{"formula": "SiGe", "sg": "P3m1", "case": "at 4 GPa", "xc": "GW (G0W0 from PBE)", "theoretical band gap [eV]": 0.72, "expt.": "Si0.5Ge0.5 (alloy, amorphous): optical gap = 1.45 eV (film, hydrogenated a-Si,Ge:H, about 50 at.% Ge, glow discharge, Tauc plot)"}
{"formula": "A-Gd2O3", "xc": "PET-OMat-S+D3(BJ) (machine-learned potential)", "bulk modulus [GPa]": 138, "expt.": "Gd2O3 (C-type cubic, Ia-3): bulk modulus = 188 GPa (B0' fixed at 4)"}
{"formula": "MnLiF3", "sg": "R-3c, rhombohedral", "xc": "WC", "remark": "not the ground state", "largest spin moment on one atom [μB]": 4.494}
{"formula": "Hf3Mg2O8", "sg": "P63mc, hexagonal", "xc": "SevenNet-l3i5 (machine-learned potential)", "lowest optical phonon at the zone centre (negative if imaginary) [cm⁻¹]": 58.28}
{"formula": "HfTi3O8", "sg": "Cm", "case": "-0.5% biaxial strain in the (100) plane", "xc": "PBE", "lattice constant a [Å]": 12.57, "lattice constant b [Å]": 3.807, "lattice constant c [Å]": 6.685, "density [g/cm³]": 4.874, "mean distance to the nearest neighbour [Å]": 1.879, "shortest distance from Hf to its first shell of neighbours [Å]": 1.949}
{"formula": "Cd6SeS2Te3", "sg": "P31m, trigonal", "xc": "PBE", "remark": "doubtful: it includes the strain energy of another functional's geometry", "energy of formation [eV/atom]": -0.51}
{"formula": "SnC2Si9", "sg": "P3, trigonal", "xc": "GFN1-xTB (tight binding)", "mean electron mass [m_e]": 0.52}
{"formula": "rutile TiO2", "sg": "P42/mnm", "case": "+2% uniaxial strain along [001]", "xc": "PET-OMAD-S (machine-learned potential)", "volume [Å³/atom]": 10.4, "expt.": "unstrained TiO2 (P42/mnm): volume = 10.41 Å³/atom (diffraction)"}